MnFeAl$_2$ (space group P4/mmm) by GGA-PBEsol -> lowest optical phonon frequency at Γ (imaginary shown as negative) 216.4 1/cm
Ba$_2$AgO$_2$F (space group R$\bar{3}$m) by GGA-PBEsol -> calculated minimum direct band gap 2.770 eV
Os$_2$AlInO$_8$ (space group P$\bar{1}$) by MACE-MPA-0 (machine-learned potential) -> G$_{VRH}$ 77.55 GPa, modulus of elasticity (Hill average) 204.4 GPa, highest zone-center phonon frequency of the computed cell 670.3 1/cm, E$_{mix}$ (ref. OsAlO$_4$ and OsInO$_4$, both P21/c) 27.86 meV per atom, Poisson's ratio (Voigt–Reuss–Hill average) 0.318, polycrystalline longitudinal sound velocity 5.994 km/s
ZrTa$_3$Zn$_2$ (space group Fmm2) by GGA-PBEsol -> electronic density of states near the Fermi level (within about 0.2 eV) 0.813 states/eV per atom, G$_{VRH}$ 71.85 GPa, modulus of elasticity (Hill average) 189.1 GPa, free-carrier plasma energy averaged over all directions 3.620 eV, mean ρ$_0$ × λ over crystal directions 11.85 10⁻¹⁶ Ω m², Poisson's ratio (Voigt–Reuss–Hill average) 0.316
In$_2$GaAlAs$_4$ (space group Amm2) by r2SCAN+D4 (remark: doubtful: it includes the strain energy of another functional's geometry) -> E$_f$ -0.43 eV/atom
La2GeCN4F2 (space group C2/m) by DD-RSH-CAM+SOC -> calculated band gap 4.27 eV
Ti$_4$PdAg (space group Cmmm) by MACE-MPA-0 (machine-learned potential) -> B$_0$ 133 GPa
BaSnHgO$_2$Cl$_2$ (space group Cm), lattice fixed to that of SnPbHgO$_2$Cl$_2$ by r²SCAN -> calculated minimum direct band gap 2.836 eV
Sn$_5$SiAs$_6$ (space group Cm) by PET-MAD-S 1.6+D3(BJ) (machine-learned potential) -> G$_{VRH}$ 20.89 GPa, modulus of elasticity (Hill average) 51.19 GPa, Poisson's ratio (Voigt–Reuss–Hill average) 0.225
Ba$_2$Br$_5$ (space group Ibam), under biaxial strain of -2.25% in the (001) plane by r²SCAN -> lowest optical phonon frequency at Γ (imaginary shown as negative) 45.68 1/cm
Hf3Zr3C (space group P1) by r2SCAN+SOC -> cell volume per atom 20.7 A^3/atom
In2Te (space group Cmcm) by r2SCAN+SOC -> electronic density of states near the Fermi level (within about 0.2 eV) 0.354 states/eV per atom
HfRu$_2$Sb (space group P4/mmm) by GGA-PBEsol -> mean ρ$_0$ × λ over crystal directions 19.86 10⁻¹⁶ Ω m², basal-plane ρλ 34.58 10⁻¹⁶ Ω m², ρλ along the c-axis 10.73 10⁻¹⁶ Ω m², Poisson's ratio (Voigt–Reuss–Hill average) 0.321, polycrystalline longitudinal sound velocity 5.075 km/s, v$_t$ (polycrystal) 2.606 km/s
HfZrS$_4$ (space group C2/m), uniaxially strained by -4.5% along [010], zero transverse strain by rev-vdW-DF2 -> elastic strain energy 21.70 meV per atom, σ (uniaxial, tension positive) -6.958 GPa
AuAgSn (space group Imm2) by GGA-PBEsol -> cell volume per atom 20.9 A^3/atom
In$_3$AlP$_2$As$_2$ (space group Pmm2) by r²SCAN -> calculated band gap 0.98 eV
Ti$_3$Cu (space group Immm) by r²SCAN -> calculated density 5.517 g/cc, mean NN distance 2.683 Å, length of lattice vector a 3.189 Å, b 4.331 Å, c lattice constant 9.028 Å, Cu-site bond length averaged over the 8 nearest neighbours 2.685 Å
CdTiN$_2$ (space group R$\bar{3}$m) by MVS -> electron effective mass m* 1.16 m0
Ba3SrTa2O9 (space group P-3m1) by PET-OMat-S (machine-learned potential) -> cell volume per atom 16.0 A^3/atom [lab value: Ba3SrTa2O9 (P63/mmc): volume = 16.34 Å³/atom (diffraction)]
YInS$_2$ (space group R$\bar{3}$m), lattice fixed to that of ScInS$_2$ by r²SCAN -> lowest optical phonon frequency at Γ (imaginary shown as negative) 57.70 1/cm
Sc6Co3In2Ga (space group Cmmm) by HSE (remark: doubtful) -> E$_f$ -0.61 eV/atom
PbCdSSe (space group P6$_3$mc) by SCAN -> cell volume per atom 31.8 A^3/atom
SrCaF$_4$ (space group Cmmm) by GGA-PBEsol -> E$_f$ -3.86 eV/atom
silicon carbide (space group P3m1), under biaxial strain of +1.5% in the (11$\bar{2}$0) plane by Tersoff (force field) -> lowest optical phonon frequency at Γ (imaginary shown as negative) 192.1 1/cm